With r2SCAN meta-GGA, we obtain for Mo4 Sc1 W1 [#12] (-2% uniaxial strain along [001]) a calculated band gap of 0.00 eV.
Calculations on Cu1 Ga1 Hf1 [#189] with AM05 yield a formation energy of -0.43 eV per atom.
Calculations on Pd10 Ti1 V1 [#12] with r2SCAN meta-GGA yield a density of 10.86 g/cm³, a mean distance to the nearest neighbour of 2.709 Å, a lattice constant a of 7.796 Å, a lattice constant b of 7.853 Å, a lattice constant c of 6.126 Å and a β of the conventional cell of 108.6 °.
With PBEsol0, we obtain for scheelite-type RbReO$_4$ a calculated band gap of 6.44 eV.
Experiment gives KMnF3 (Pnma) an ordered moment of 4.8 μB (for Mn, 10 K, neutron powder diffraction). With PBEsol+U, we obtain for tetragonal perovskite KMnF$_3$ [#140] (remark: not the ground state) a largest spin moment on one atom of 4.668 μB.
Calculations on Al1 Pd6 Sb1 [#38] with PET-OMAD-S (machine-learned potential) yield a volume of 15.0 Å³ per atom.
With rMS-RPBEl, we obtain for RhCo2Ni [Pmm2] a net magnetic moment of 1.28 μB per atom.
With r2SCAN meta-GGA, we obtain for Na2MgI4 [Cmmm] a hole mass (harmonic mean over directions) of 0.858 m_e.
With RPA@r2SCAN, we obtain for ordered Sc$_{0.2}$In$_{0.4}$Al$_{0.2}$Ga$_{0.2}$N [#8] a formation energy of -0.74 eV per atom.
Calculations on Al4 Au1 Ca1 Ge2 [#166] with r2SCAN meta-GGA yield a volume of 20.2 Å³ per atom.
With PET-OMat-S (machine-learned potential), we obtain for Fe5CoPd2Ni2 [P4/mmm] (+1% biaxial strain in the (001) plane) an energy relative to the unstrained cell of 0.983 meV/atom and a mean in-plane stress, positive in tension of 1.320 GPa.
Calculations on F6 In1 Ir1 [#148] with PET-MAD-S 1.6 (machine-learned potential) yield a volume of 13.1 Å³ per atom.